Simulation summary

Calculations on SiHOC(CH3)(CHC(CH3)(O))* → acac* + SiH* on the Si-terminated NiSi2(111) surface (acac: acetylacetonate) with harmonic transition-state theory on RPBE//rev-vdW-DF2 yield a log10 of the forward rate constant in s⁻¹ (200 °C) of 1.8, a log10 of the forward rate constant in s⁻¹ (300 °C) of 4.0, a log10 of the forward rate constant in s⁻¹ (400 °C) of 5.5 and a log10 of the backward rate constant in s⁻¹ (300 °C, per site at unit coverages) of 5.2.
With non-spin-polarized r2SCAN+rVV10//rev-vdW-DF2 in VASP, we obtain for the reaction Mo(C6H6)* → Mo(cyclo[CCHCHCHCHCH])* + H* on β-Mo2N(001) (remark: the same calculation in rev-vdW-DF2 missed its lab check; these minima needn't be the lowest) a forward barrier from the local minimum just before the transition state of 0.783 eV and a reverse barrier from the local minimum just after the transition state of 0.720 eV.
With r²SCAN, we obtain for an O atom (bonded to 1 In, 1 Ga and 1 Zn at 1.85 to 2.19 Å) in amorphous InGaZnO4 cooled from the melt at 3 K/ps (defect-free, quenched sample 8) (remark: such values missed their lab check; a learned potential made the glass) a quadrupole coupling C_Q of ¹⁷O of 5.49 MHz and a field-gradient asymmetry η of 0.70.
Calculations on an O atom (bonded to 2 In and 1 Ga at 1.83 to 2.18 Å) in amorphous In-Ga oxide (In:Ga = 3:1) (defect-free, quenched sample 3) with LAK on r2SCAN geometries (remark: such values missed their lab check; a learned potential made the glass) yield a quadrupole coupling C_Q of ¹⁷O of 5.74 MHz.
Calculations on polar orthorhombic (Pca21) ZrO2 with Si on 6.25% of the cation sites (stress-free, one quasi-random Zr30Si2O64 cell, single domain, axis 1 the long one and 3 along the polarization as counted from fluorite) with PBEsol (remark: not checked against measurements) yield an elastic constant C11 of 294 GPa, an elastic constant C22 of 351 GPa, an elastic constant C33 of 361 GPa, an elastic constant C23 of 125 GPa, an elastic constant C13 of 97 GPa and an elastic constant C12 of 115 GPa.
Calculations on perovskite CaTiO3 ((001) film at -1% biaxial strain, space group Pm) with r2SCAN+rVV10 (remark: not checked against measurements) yield a mean bond length of Ca of 2.448 Å, a shortest bond of Ca of 2.303 Å, an effective coordination number of Ca of 7.6, a largest displacement of Ca from its ideal site of 0.26 Å, a mean bond length of Ti of 1.945 Å and a shortest bond of Ti of 1.919 Å.
Calculations on the reaction Cl* + H* → HCl(g) (recombinative desorption) at the two atoms of one dimer (Si-Cl and Ge-H) on otherwise clean 2×1 surface of fully strained Si0.75Ge0.25(001) on Si, in-plane strain −1.0% (2.36 nm² cell) with rev-vdW-DF2//r2SCAN+rVV10 (remark: not checked against measurements; one random arrangement of the alloy) yield a reaction energy (to the separated products) of 2.11 eV, a reaction energy (to the adsorbed products, before desorption) of 1.83 eV and a desorption energy of the gaseous product of 0.28 eV.
Calculations on a surface O atom (bonded to 2 Al, and to Al of the adsorbate; level with the adsorbate-free surface's top heavy atom) beside the adsorbed product of the step O-H* + AlMe2Cl → O-AlMeCl* + CH4 on hydroxylated α-Al2O3(0001) surface with 15.3 bridging OH groups per nm² (coverage 0.73 per nm²) with PBEsol ΔSCF on r2SCAN+rVV10 geometries (remark: its lab check passed, but had no case like this; the product may have lower forms) yield a core-level O 1s binding energy (from the vacuum level of the adsorbate-free surface, calibrated to one measured line) of 534.11 eV and a core-level O 1s binding-energy shift (relative to the substrate's own line) of -0.23 eV.
Calculations on shear displacement of 1/3[-12-10] across the (10-10) slip plane in hexagonal Si (elemental silicon) (P63/mmc) (between atomic planes 1.11 Å apart, between its closer planes) with LDA on r2SCAN geometries (remark: not checked against measurements) yield a unstable stacking fault energy (also relaxed sideways) of 2024 mJ/m².
With PBE0-D3(BJ)/SMD//B3LYP-D4, we obtain for the aqueous cleavage of the Si-O bond of Si(OH)2-O in the ring Si(OH)2O(Si(OH)2O)2 (a cluster model of strained SiO2) by HF2⁻ (3 further explicit waters, etchant at 1 mol/L, associative path) (remark: this method missed its lab check; the change with temperature is unreliable) a log10 of the Eyring rate per bond in s⁻¹ (80 °C, 1 mol/L of etchant) of 4.8.
Calculations on the band of the antisymmetric Si-O stretch of O bonded to two Si (one mode per cell) at the reacting site after the step O-H* + Si(nPr)(OMe)3 → O-Si(nPr)(OMe)2* + MeOH on alpha-cristobalite SiO2 (101) surface carrying 4.9 × 10¹⁴ single silanols/cm² (1.6 nm² cell) with PBEsol (remark: not checked against measurements; the product may have lower forms; rough, from few k-points) yield an infrared intensity (per cell, summed over both in-plane directions) of 19 km/mol.
With LC-ωPBE-D3(BJ)/SMD//B3LYP-D4, we obtain for the aqueous oxidation of the Si-Si bond of Si(SiH3)2(OH)-SiH3 (a cluster model of silicon) by H2O2 (1 further explicit water, etchant at 1 mol/L, multistep oxidation) (remark: this method missed its lab check) a Gibbs energy barrier at 25 °C (largest rise from the reactants or any minimum reached first) of 142.6 kJ/mol and a log10 of the Eyring rate per bond in s⁻¹ (25 °C, 1 mol/L of etchant) of -12.2.
With PBE0-D3(BJ), we obtain for gaseous Si(OH) a dipole moment of 1.44 D, a HOMO energy of -4.70 eV, a calculated HOMO-LUMO gap of 2.49 eV, a zero-point energy of 33.0 kJ/mol, a standard entropy at 298 K of 239 J/(mol K) and a harmonic wavenumber of the strongest infrared band of 764 cm-1.
Calculations on an In atom (neighbours O at 2.07, 2.09, 2.17, 2.18 and 2.30 Å; nearest metal In at 3.14 Å; 5.12 Å from the defect) at an O vacancy holding one H (charge 0; as H on metal; the missing O was bonded to 3 In; nearest metals In at 1.6 Å, In at 2.1 Å, In at 2.4 Å, In at 3.1 Å and In at 3.8 Å) in In2O3 (amorphous) with LAK on r2SCAN geometries (remark: a learned potential made the glass; this form is never the stable one in HSE06) yield a net s spin on the atom (in its PAW sphere) of 0.004 electrons, a net p spin on the atom (in its PAW sphere) of 0.002 electrons and a net d spin on the atom (in its PAW sphere) of 0.001 electrons.
Calculations on HfCp2Me2 adsorbed on 4H-SiC(0001), with one OH on each top Si atom (coverage 1.02 per nm², intact) with r2SCAN+rVV10 (remark: an idealized termination) yield a shortest nonbonded distance from adsorbate H to surface O of 2.41 Å.
With PBEsol, we obtain for the (0001) surface of hexagonal Co (cobalt metal) (P63/mmc) (15.9 Å slab, relaxed in the 1×1 cell, cut between atomic planes 1.98 Å apart) a work function of 5.14 eV. When Co (hcp, P63/mmc) is measured, the work function is 5.1 eV ((0001) face, 300 K, photoemission).
Calculations on the reaction P=O + HF → P(F)-OH of one molecule with one P=O bond in phosphosilicate glass with one P to eight Si (modelled as Si32P4O74) (at one 1.46 Å bond picked as typical, with the attacked P bonded to 4 O, and the double bond's O to 1 P) with r2SCAN on r2SCAN+rVV10 geometries (remark: not checked against measurements; the glass is a bond-switching model) yield an energy of the molecule beside the bond before it reacts (relative to the free gas and the empty glass) of -0.49 eV.
Calculations on Pd in solid solution in cubic TiN (titanium(III) nitride) (Fm-3m) (rich limits set by the pure elements or spontaneous vacancies, ignoring other compounds) with r²SCAN (remark: not checked against measurements) yield an equilibrium activation energy of diffusion as an interstitial, from its most stable site (Ti-rich) of 6.73 eV and an equilibrium activation energy of diffusion as an interstitial, from its most stable site (N-rich) of 7.68 eV.
With transition-state theory on r2SCAN+rVV10, we obtain for the reaction Ru(cymene)(chd) → C16H21Ru* + H* (by C-H scission; Ru(cymene)(chd) = (1,3-cyclohexadiene)(p-cymene)ruthenium) at a full inhibitor layer of bis(dimethylamino)dimethylsilane (bound by SiMe2(NMe2)2 → SiC6H17N2* + ½ H2; 1.9 per nm²), less one molecule per cell, on bare Ru(0001) (1.57 nm² cell, gas at 10 Pa) (remark: not checked against measurements; a spectator ligand has slipped on or left its metal; assumes that the H is carried off; from a constrained structure, not a true saddle; the top may be a constrained point on the way into the layer; with estimated vibrations) a log10 of the net rate per site in s⁻¹, ignoring competing reactions (150 °C) of 1.6, a log10 of the net rate per site in s⁻¹, ignoring competing reactions (250 °C) of 1.7 and a log10 of the net rate per site in s⁻¹, ignoring competing reactions (350 °C) of 1.1.
Calculations on a C atom (in CH3Zn; bonded to 3 H and Zn) of reacted ZnMe2 (split into CH3Zn (on Ir) and CH3 (on Ir)) on bare (111)-oriented iridium surface (coverage 0.98 per nm²) with r2SCAN+rVV10 (remark: other products may be lower) yield a bond length C-H of 1.09 Å, a bond length C-Zn of 1.93 Å and a height above the adsorbate-free surface's top heavy atom of 4.0 Å.
With RPBE//rev-vdW-DF2, we obtain for H2 adsorbed on Mo(321) precovered with 13.5 H per nm² (1.11 nm² cell) (remark: the same calculation in rev-vdW-DF2 missed its lab check on clean surfaces; it may split as it lands) a change in adsorption energy from the clean surface (positive if weaker) of 0.32 eV.
With ωB97X-D3(BJ), we obtain for the gas-phase reaction CoCp(CO) + B(OH)(OSiH3)2 → CoH(OB(OSiH3)2)Cp(CO) (second reactant: a molecular model of boron's hydroxyl; surface modeled: silica) a Hirshfeld charge on the Co in the product of 0.14 e.
With RPBE//r2SCAN+rVV10, we obtain for the reaction GaCH3(g) + NH2* → NH(GaH(CH3))* (insertion in a surface bond) at a surface Al atom on otherwise H-terminated AlN(0001) (H on three top atoms in four, a neighbouring Al bears H, 1.00 nm² cell) (remark: not checked against measurements; a higher saddle may lie on the way; the surface rearranged as it relaxed) a transition-state energy (relative to the separated reactants) of 0.71 eV and a reverse barrier of 2.03 eV.
Calculations on the 14 O atoms (those within 4 Å of the defect) at an O vacancy (charge 0; the missing O was bonded to 3 Ga; nearest metals Ga at 1.4 Å, Ga at 1.6 Å, Ga at 2.3 Å, Zn at 3.2 Å and Ga at 3.3 Å) in amorphous Ga-Zn oxide (Ga:Zn = 2:1) with r²SCAN (remark: not checked against measurements; a learned potential made the glass) yield a mean initial-state O 1s binding-energy shift (relative to the same atoms without the defect) of 0.03 eV.